First-principles data

Mn₄NiAl₅ in P4/mmm
functional: DFT (r2SCAN)
total magnetic moment per atom: 1.07 μB per atom
observed: Ni0.2Mn0.8Al (alloy, Pm-3m): saturation moment per atom = 0.62 μB (4 K, vibrating sample magnetometry)

Cs₂NaSmCl₆ in Fm-3m, under an applied pressure of 8 GPa
functional: DFT (PBEsol)
total magnetic moment per atom: 0.50 μB per atom

TiBr₂Cl in Ama2
functional: hybrid DFT (HSE06)
total magnetic moment per atom: 0.04 μB per atom

Mn₃Ni₅ in Cmmm, +2% [010] uniaxial strain, lateral dimensions fixed
functional: DFT (r2SCAN)
total magnetic moment per atom: 1.81 μB per atom

Co₃GaAl₂In in C2/m, under biaxial strain of -4.5% in the (001) plane
functional: DFT-LDA
total magnetic moment per atom: 0.05 μB per atom

Eu₄Sb₂O in I4/mmm, under biaxial strain of +0.8% in the (001) plane
functional: hybrid DFT (HSE06)
total magnetic moment per atom: 4.00 μB per atom

Sr₂RuMnO₆ in P4/mbm
functional: DFT (r2SCAN)
remark: doubtful
total magnetic moment per atom: 0.59 μB per atom

CrPd₃ in I4/mmm, under biaxial strain of -2.4% in the (001) plane
functional: WC
total magnetic moment per atom: 0.65 μB per atom

Fe₂RuNi₂Cu in C2, parallel (FM) spin order
functional: BEEF-vdW
total magnetic moment per atom: 0.81 μB per atom

NiAu₂ in C2/m
functional: DFT (PBEsol)
total magnetic moment per atom: 0.09 μB per atom

KCr2F7 in Cmmm, on the lattice of KTi2F7
functional: HSE12s
total magnetic moment per atom: 0.60 μB per atom

CaMn₂P₂ in I4/mmm, under biaxial strain of -1% in the (001) plane
functional: hybrid DFT (HSE06)
total magnetic moment per atom: 0.73 μB per atom

LiNdSe₂ in R-3m
functional: MS1
total magnetic moment per atom: 0.75 μB per atom

IrCoAl₂ in P4/mmm, under biaxial strain of +2% in the (001) plane
functional: WC
total magnetic moment per atom: 0.07 μB per atom

SrRuFeO₆ in P-31c, under biaxial strain of -1.5% in the (0001) plane
functional: DFT (r2SCAN)
total magnetic moment per atom: 0.67 μB per atom

Co₂InAg₃Cu₄ in Amm2
functional: DFT (r2SCAN)
total magnetic moment per atom: 0.36 μB per atom

Co₂Pd₂Cu₃ in Imm2, +2% [100] uniaxial strain, lateral dimensions fixed
functional: DFT (r2SCAN)
total magnetic moment per atom: 0.63 μB per atom

Ba2CoB2O6 in R-3m, +3.6% biaxial strain in the (0001) plane
functional: r2SCAN+SOC
total magnetic moment per atom: 0.27 μB per atom

H₄MnSb₃NS₆ in R3
functional: hybrid DFT (HSE06)
total magnetic moment per atom: 0.33 μB per atom

Co₈InSiAl₆ in Fmmm
functional: DFT (r2SCAN)
total magnetic moment per atom: 0.18 μB per atom

Fe₂CoNi₂Ir₇ in Cmm2
functional: hybrid DFT (HSE06)
total magnetic moment per atom: 1.07 μB per atom

ZrTiV₂Pd₁₂ in I4/mmm
functional: PBEsol+SOC
total magnetic moment per atom: 0.17 μB per atom

Pd₃Ni₁₃ in P-6m2, under an applied pressure of 10 GPa
functional: DFT (PBEsol)
total magnetic moment per atom: 0.55 μB per atom

Mn₃HgS₂Se₂ in R3m
functional: DFT (r2SCAN)
total magnetic moment per atom: 1.88 μB per atom

Sc₃Co₂Al₄ in P-6, moments aligned ferromagnetically
functional: DFT (PBEsol)
total magnetic moment per atom: 0.06 μB per atom

L10 PtNi in P4/mmm
functional: hybrid DFT (HSE06)
total magnetic moment per atom: 0.73 μB per atom
observed: Ni0.5Pt0.5 (alloy, Fm-3m): saturation moment per atom = 0.22 μB (average moment per atom)

NpPd₂Si₂ in I4/mmm, under biaxial strain of +1.2% in the (110) plane
functional: r2SCAN-L
remark: not the ground state
total magnetic moment per atom: 0.77 μB per atom

TiMnTe₄ in C2/m, under an applied pressure of 8 GPa
functional: r2SCAN+rVV10
total magnetic moment per atom: 0.56 μB per atom

layered perovskite Sr₂VO₄
functional: DFT (r2SCAN)
total magnetic moment per atom: 0.14 μB per atom

MnFe₃Te₄ in P-42m
functional: mBEEF
total magnetic moment per atom: 0.01 μB per atom

Sm₄SbSe₃ in I4/mmm, under biaxial strain of -3% in the (001) plane
functional: DFT (PBEsol)
total magnetic moment per atom: 2.86 μB per atom

PuRhGa in P-62m
functional: HISS
remark: not the ground state
total magnetic moment per atom: 1.76 μB per atom